First-principles data

CoV [Pm-3m], [111] axis strained uniaxially by +3% by PBEsol => average volume per atom 12 Å³ per atom
N2OScTa [P4mm], at 10 gigapascals by HSE12s+SOC => average volume per atom 12 Å³ per atom
Ta7Mo [I4/mmm], +0.5% biaxial strain in the (001) plane by PBEsol => average volume per atom 17 Å³ per atom
cubic NbO6Pb2Sc [Fm-3m] by PBEsol => average volume per atom 13 Å³ per atom
Ti2W10Al3Cu [Fmm2], +4.5% biaxial strain in the (001) plane by PBEsol => average volume per atom 16 Å³ per atom
Cd3S3TeZn [P3m1], at 3 gigapascals by Stillinger-Weber (force field) => average volume per atom 24 Å³ per atom
O4SiZn2-V by PET-OMAD-S (machine-learned potential) => average volume per atom 10 Å³ per atom; vs experimental value: volume = 9.90 Å³/atom (diffraction)
MoSe2 [P-6m2], at 4 gigapascals by rev-vdW-DF2 => average volume per atom 20 Å³ per atom